Calculated properties

When MgZn₂S₃ [Pmn2₁, orthorhombic] is calculated with r2SCAN+rVV10, the calculated largest gap near EF is 2.991 eV and the calculated energy separation between the highest filled and lowest empty states is 2.991 eV.
When Fr-site Rb in Fr₂MoAgBr₆ [Fm-3m, cubic] (1 in 8) is calculated with revM11, the calculated largest gap near EF is 7.684 eV, the calculated energy separation between the highest filled and lowest empty states is 7.684 eV, the total magnetic moment per cell is 12 Bohr magnetons and the maximum spin magnetic moment on a single atom is 2.661 Bohr magnetons.
When a neutral Ga antisite on the P site (next to 2 Ga and 2 In) in InGa₂P₃ [P2, monoclinic] (24-atom cell) is calculated with HSE, the calculated largest gap near EF is 0.594 eV and the calculated energy separation between the highest filled and lowest empty states is 0.000 eV.
We ran B1WC on In₃Al₂NP₄ [Cm, monoclinic] and found that its calculated largest gap near EF is 0.475 eV and its calculated energy separation between the highest filled and lowest empty states is 0.475 eV.
When a neutral missing Sr atom (site 1 of 2) in Sr₄HfCoO₈ [Cmmm, orthorhombic] (28-atom cell) is calculated with HISS, the calculated largest gap near EF is 1.862 eV, the calculated energy separation between the highest filled and lowest empty states is 1.862 eV, the total magnetic moment per cell is 4 Bohr magnetons and the maximum spin magnetic moment on a single atom is 1.169 Bohr magnetons.
When h-GaTe is calculated with SCAN+rVV10, the calculated largest gap near EF is 0.379 eV and the calculated energy separation between the highest filled and lowest empty states is 0.379 eV. When GaTe (P63/mmc) is measured, the smallest direct gap is 1.45 eV (film, optical transmission).
We ran HSE on the neutral Li interstitial in RuGaF₆ [R-3, rhombohedral] (32-atom cell) (remark: doubtful) and found that its calculated largest gap near EF is 1.334 eV.
We ran r²SCAN on a neutral Se interstitial in Sb2SeTe2 [Pnma] (40-atom cell) and found that its calculated largest gap near EF is 0.317 eV and its calculated energy separation between the highest filled and lowest empty states is 0.317 eV. As measured, undoped Sb2SeTe2 (alloy, R-3m) has a band gap of 0.24 eV (300 K, infrared transmission).
We ran GGA-PBEsol on Na3TeF [R-3m] and found that its calculated largest gap near EF is 2.197 eV and its calculated energy separation between the highest filled and lowest empty states is 2.197 eV.
We ran GW (G0W0@r2SCAN) on ordered Cd₀.₃₇₅Zn₀.₆₂₅S₀.₂₅Te₀.₇₅ [Cm, monoclinic] and found that its calculated largest gap near EF is 1.245 eV and its calculated energy separation between the highest filled and lowest empty states is 1.245 eV.
When B-site Si in CaB₂N₄H₁₆ [C2/m, monoclinic] (1 in 6) is calculated with DSH, the calculated largest gap near EF is 5.060 eV, the calculated energy separation between the highest filled and lowest empty states is 3.513 eV, the total magnetic moment per cell is 1 Bohr magnetons and the maximum spin magnetic moment on a single atom is 0.067 Bohr magnetons.
When a neutral In interstitial in In4P3As [P3m1] (32-atom cell) is calculated with HSE, the calculated largest gap near EF is 0.399 eV and the calculated energy separation between the highest filled and lowest empty states is 0.000 eV.
We ran HSE on VInF₃ [Pm-3m, cubic] and found that its calculated largest gap near EF is 2.305 eV, its calculated energy separation between the highest filled and lowest empty states is 2.305 eV and its maximum spin magnetic moment on a single atom is 2.452 Bohr magnetons.
We ran optB86b-vdW on Sb substituting for Bi (site 1 of 2) in SiBi4Te7 [P-3m1] (1 in 16) and found that its calculated largest gap near EF is 0.525 eV and its calculated energy separation between the highest filled and lowest empty states is 0.525 eV.
When Zr3GeO8 [I-42m] is calculated with HSE, the calculated largest gap near EF is 5.777 eV and the calculated energy separation between the highest filled and lowest empty states is 5.777 eV.
We ran DD-r2SCANH on NbOBrI₂ [C2, monoclinic] and found that its calculated largest gap near EF is 2.243 eV and its calculated energy separation between the highest filled and lowest empty states is 2.243 eV.
We ran HSE on a neutral missing As atom (site 1 of 2) in B₄PAs₂Sb [R3m, rhombohedral] (32-atom cell) (remark: doubtful: the cell, or its vacuum, may be too small for this result) and found that its calculated largest gap near EF is 1.408 eV, its calculated energy separation between the highest filled and lowest empty states is 1.408 eV and its maximum spin magnetic moment on a single atom is 0.398 Bohr magnetons.
We ran HSE on BeAl₆P₂As₅ [C2, monoclinic] (middle pair) and found that its calculated largest gap near EF is 1.686 eV and its calculated energy separation between the highest filled and lowest empty states is 0.000 eV.
When Ba₂SrSeO₆ [Fm-3m, cubic] is calculated with HSE, the calculated largest gap near EF is 4.563 eV and the calculated energy separation between the highest filled and lowest empty states is 4.563 eV.
When As-site Te (3-fold site) in As₂Se₃ [C2/m, monoclinic] (12.5% Te) is calculated with optB88-vdW, the calculated largest gap near EF is 0.261 eV and the calculated energy separation between the highest filled and lowest empty states is 0.000 eV. In the lab, undoped As2Se3 (amorphous) shows an optical gap of 1.76 eV (Tauc plot).
When SrSn₄Se₅ [C2/m, monoclinic] is calculated with HSE, the calculated largest gap near EF is 0.567 eV and the calculated energy separation between the highest filled and lowest empty states is 0.567 eV.
We ran HSE on Nb-site Pt in Nb₂O₅ [C2/m, monoclinic] (1 in 8) and found that its calculated largest gap near EF is 2.140 eV, its calculated energy separation between the highest filled and lowest empty states is 2.140 eV, its total magnetic moment per cell is 1 Bohr magnetons and its maximum spin magnetic moment on a single atom is 0.479 Bohr magnetons. When undoped Nb2O5 (amorphous) is measured, the band gap is 3.4 eV.
We ran GGA-PBEsol on Sn-site Bi in Sn₂OFBr [C2/m, monoclinic] (1 in 12) and found that its calculated largest gap near EF is 1.192 eV and its calculated energy separation between the highest filled and lowest empty states is 0.000 eV.
When a neutral Se-on-S antisite (site 2 of 3) in Mo2S3Se [Pmc21] (24-atom cell) is calculated with evGW0@r2SCAN, the calculated largest gap near EF is 1.345 eV and the calculated energy separation between the highest filled and lowest empty states is 1.345 eV. Measurements on Mo2S3Se (alloy, P63/mmc) find an optical gap of 1.79 eV (1 layer, photoluminescence).
When Pb₃Sn₃S₄Se₂ [P3m1, trigonal] is calculated with N12, the calculated largest gap near EF is 0.302 eV and the calculated energy separation between the highest filled and lowest empty states is 0.302 eV.
When N-site As (next to 3 Ca, 2 Hf and 1 Zr) in Ca₃HfZr₂N₆ [C2/m, monoclinic] (1 in 18) is calculated with mBEEF, the calculated largest gap near EF is 0.693 eV and the calculated energy separation between the highest filled and lowest empty states is 0.693 eV.
When Bi-site In in Bi₂O₂Te [I4/mmm, tetragonal] (10% In) is calculated with r²SCAN, the calculated largest gap near EF is 0.315 eV and the calculated energy separation between the highest filled and lowest empty states is 0.315 eV.
When O-site Ge (4-fold site) in monoclinic YNbO₄ (1 in 16) is calculated with GGA-PBEsol, the calculated largest gap near EF is 1.801 eV and the calculated energy separation between the highest filled and lowest empty states is 0.441 eV. Experiment gives undoped YNbO4 (C2/c) a band gap of 4.1 eV.
When a neutral Na antisite on the Ag site in NaAgF₂ [P6₃/mmc, hexagonal] (32-atom cell) is calculated with evGW0@PBEsol, the calculated largest gap near EF is 4.497 eV and the calculated energy separation between the highest filled and lowest empty states is 4.497 eV.
When Cs3RbAg2P2 [Pm] is calculated with SCAN+rVV10, the calculated largest gap near EF is 1.208 eV and the calculated energy separation between the highest filled and lowest empty states is 1.208 eV.
We ran DFT-LDA on SnGe₂Si₉ [Cm, monoclinic] and found that its calculated largest gap near EF is 0.270 eV and its calculated energy separation between the highest filled and lowest empty states is 0.270 eV.
When Bi-site Zn in pyroxene-type BiGaO₃ (1 in 8) is calculated with HSE, the calculated largest gap near EF is 2.862 eV, the calculated energy separation between the highest filled and lowest empty states is 0.169 eV, the total magnetic moment per cell is 1 Bohr magnetons and the maximum spin magnetic moment on a single atom is 0.188 Bohr magnetons.